DFT results

* K₃Cd₂SbO₆ (C2/m, #12): r2SCAN meta-GGA bulk modulus 90 GPa
* CoNbO₄ (C2/m, #12), temperature: 300: Boltzmann equation in the hybrid HSE06 mean lattice thermal conductivity at 300 K by the Boltzmann equation in HSE06 28.12 W/(m K), lattice thermal conductivity in its worst direction at 300 K by the Boltzmann equation in HSE06 23.67 W/(m K), ratio of the best direction's lattice thermal conductivity to the worst's at 300 K by the Boltzmann equation in HSE06 1.47, mean width of the phonons, as a share of their frequency, at 300 K by the Boltzmann equation in HSE06 0.77 %, share of the lattice thermal conductivity that is tunnelling between modes at 300 K by the Boltzmann equation in HSE06 1.04 %
* hollandite KRu₄O₈, compare: elements: DFT-LDA volume in LDA 11.09 Å³ per atom, formation energy in LDA -1.401 eV per atom, largest moment on an atom in LDA 0.00 μB [observed: volume = 11.75 Å³/atom (diffraction)]
* YPt₂Sn (P6₃/mmc, #194): r2SCAN meta-GGA net moment 0.0 μB per atom